Simulation summary

Task: estimate the r²SCAN result for Ca8AgPd3 (space group P422, no. 89) (remark: doubtful: the k-mesh, or the interpolation on it, may be too coarse).
Answer: unit-cell edge length a 7.182 Å and cell length c 6.618 Å

Experiment gives unstrained ZnSnO3 (R3c) a = 5.262, c = 14.003 Å (powder).
Task: estimate the r²SCAN result for LN-type ZnSnO3 (+1.5% strain applied along the [1-100] axis).
Answer: unit-cell edge length a 5.322 Å, cell length c 13.96 Å, calculated density 6.822 g/cc, ⟨dNN⟩ 2.004 Å, d_min(Sn–first shell) 2.038 Å and longest Sn–X distance (X = first-shell neighbor) 2.114 Å